With r2SCAN+rVV10, we obtain for LiNi4Zn4GaGe2 (Imma) a formation energy of -0.3 eV/atom. Calculations on Hf2GeSi (Pmma) with r²SCAN yield a formation energy of -0.8 eV/atom. With r²SCAN, we obtain for LaYRu4Si4 (P4/nmm) a formation energy of -1.0 eV/atom. Calculations on MgCdZn2Te2Se2 (P21212) with r²SCAN yield a formation energy of -0.8 eV/atom. Calculations on BaUO4 (barium uranate) (Pbcm) with r2SCAN+rVV10 yield a formation energy of -3.5 eV/atom. Experiment gives it a formation enthalpy of -1997.1 kJ/mol. With r²SCAN, we obtain for LiCaCd(BF4)F4 (I-4m2) a formation energy of -3.2 eV/atom. Calculations on Sc2CuGe (Amm2) with r²SCAN yield a formation energy of -0.6 eV/atom. With r2SCAN+U, we obtain for Cs2CrO4 (C2/m) a formation energy of -2.1 eV/atom. When Cs2CrO4 (Pnma) is measured, the formation enthalpy is -1430 kJ/mol (298 K, thermochemical tables). Calculations on TaCu7P4 (P-43m) with r²SCAN yield a formation energy of -0.2 eV/atom. With r2SCAN+rVV10, we obtain for K2Se2 (P-62m) a formation energy of -1.1 eV/atom. Calculations on La2O3 (P63mc) with r²SCAN yield a formation energy of -3.6 eV/atom. Experiment gives La2O3 (P-3m1) a formation enthalpy of -1799 kJ/mol, or -3.7291 eV/atom (298 K). With r²SCAN, we obtain for BaHgSe2 (Cmc21) a formation energy of -1.4 eV/atom.